DFT results

| formula | functional | atomic volume [Å3/atom] | experimental value |
|---|---|---|---|
| hexagonal lithium iodide | DFT (PBEsol) | 32 | LiI (Fm-3m): volume 27.00 Å³/atom (diffraction) |